DFT results

According to LDA, cubic perovskite SnKI3 (Pm-3m, #221) (P = 2 GPa) has an atomic volume of 41.1 Å^3/atom.

At the GFN1-xTB (tight binding) level, rhombohedral InGa4P4As (R3m, #160) shows a Hill shear modulus of 35.61 GPa, a VRH Young's modulus of 91.14 GPa, a c11 of 121.0 GPa, a c12 of 44.45 GPa, a c13 of 38.85 GPa and a c33 of 134.5 GPa.

At the HSEsol level, B1 NaI (-1.5% [111] uniaxial strain) shows a calculated Eg of 4.59 eV. In the lab, unstrained NaI (Fm-3m) shows an optical gap of 5.6 eV (lowest absorption peak).

According to PW91, beta-Si3N4 (P6_3/m, #176) has an energy per atom referenced to the P31c structure of -0.57 meV atom⁻¹.

According to PBE, orthorhombic ordered LiCl0.75Br0.25 (Cmmm, #65) (-2% [100] uniaxial strain) has a ΔE vs. the undeformed cell of 1.463 meV atom⁻¹ and a uniaxial normal stress (compression negative) of -1.092 GPa.

According to PBEsol, trigonal SiC2 (P-3m1, #164) ((0001) in-plane biaxial strain of -0.5%) has a min. optical phonon freq. at Γ (imag. as negative) of 197.9 cm-1.

According to MACE-MPA-0 (machine-learned potential), Ta4CBr (P4mm) has a c44 of 26.10 GPa, a polycrystalline Poisson's ratio ν (Hill average) of 0.326, a longitudinal sound velocity vl (polycrystalline) of 3.666 km s⁻¹, a shear sound speed (polycrystalline) of 1.864 km s⁻¹ and a Debye characteristic temperature from elastic data of 241.9 K.

At the PBEsol level, monoclinic InSc2YN4 (P2/m, #10) (+1.5% shear, axes [100] and [010]) shows a calculated smallest direct gap of 0.692 eV.

According to r2SCAN, rhombohedral CdPbSeTe (R3m, #160) has a calculated Eg of 0.39 eV.

At the PET-OMat-S (machine-learned potential) level, cubic Laves phase LuAl2 (Fd-3m) (on the lattice of ScAl2) shows a K0 of 109 GPa.

According to HSE03, trigonal TiHf3S3Se5 (P3m1, #156) (cell parameters taken from Hf3ZrS3Se5) has a calculated smallest direct gap of 0.702 eV.

At the PET-OMat-S (machine-learned potential) level, monoclinic AlB3N3P (Cm, #8) (-1.5% [001] uniaxial strain) shows an atomic volume of 8.6 Å^3/atom.